Computed values

CGe₃Ta₄ (P4̄3m) by DFT-PBE → volume 21.5 Å3/atom
O₄SiSn (P2), uniaxial [010] strain of -3% by PET-OMAD-S+D3(BJ) (machine-learned potential) → volume 13.1 Å3/atom
NiCuAl (I4mm), -2% biaxial strain in the (100) plane by DFT-PBEsol → volume 11.7 Å3/atom
GaAlN2 (Pmc21), -2% uniaxial strain along [010] by DFT-r2SCAN → volume 10.8 Å3/atom
lutetium cobalt germanide Lu₄CoGe₁₂ (Im3̄m) by DFT-PBE → volume 19.1 Å3/atom
VAsO5 (Pmn21) by PBE+D3(BJ) → volume 13.1 Å3/atom; vs measured: VAsO5 (P21/c): volume = 11.92 Å³/atom (298 K, diffraction)
niobium molybdenum nitride NbMo₃N₄ (P2/m), uniaxial [001] strain of -0.5% by DFT-r2SCAN → volume 10.2 Å3/atom
barium strontium niobium oxide BaSr₂Nb₃O₉ (P4/mmm), under biaxial strain of -2.25% in the (001) plane by DFT-PBEsol → volume 12.8 Å3/atom
indium aluminum antimonide InAl₅Sb₆ (P3m1) by MACE-MPA-0+D3(BJ) (machine-learned potential) → volume 29.8 Å3/atom
α-quartz O₂Si (P3₂21), under biaxial strain of -2.4% in the (0001) plane by DFT-PBEsol → volume 11.6 Å3/atom; vs measured: unstrained O2Si (P3221): volume = 12.56 Å³/atom (diffraction)
TaSbO5 (Pmma) by DFT-PBEsol → volume 13.8 Å3/atom
Hf₂O₈SiZr (Amm2) by PET-OMat-S (machine-learned potential) → volume 11.2 Å3/atom
Pb3HfZr2Se9 (P3m1), at 2 GPa by DFT-r2SCAN → volume 28.8 Å3/atom
CdMgSSe (P3m1), under biaxial strain of +1% in the (112̄0) plane by DFT-PBEsol → volume 25.7 Å3/atom
AsMg₃P (Pmm2), under biaxial strain of +3% in the (001) plane by DFT-r2SCAN → volume 23.8 Å3/atom
intermetallic Co₂PtPd (Cmmm), ↑↓↑↓ spin stacking of (001) planes by DFT-PBE → volume 13.4 Å3/atom